First-principles data

Fe₂Pt₂V [C2/m, No. 12], +2% uniaxial strain along [010]
functional: DFT-r2SCAN
remark: doubtful
calculated energy gap: 0.00 eV

V2Sn3S3Se7 [P3m1]
functional: vdW-DF-C09
calculated energy gap: 0.00 eV

Ba₃OSc [Pm3̄m, No. 221]
functional: MN12-SX
calculated energy gap: 0.00 eV

4H-tin disulfide
functional: B3PW91
calculated energy gap: 2.51 eV
observed: band gap 2.22 eV (4-layer polytype, optical absorption)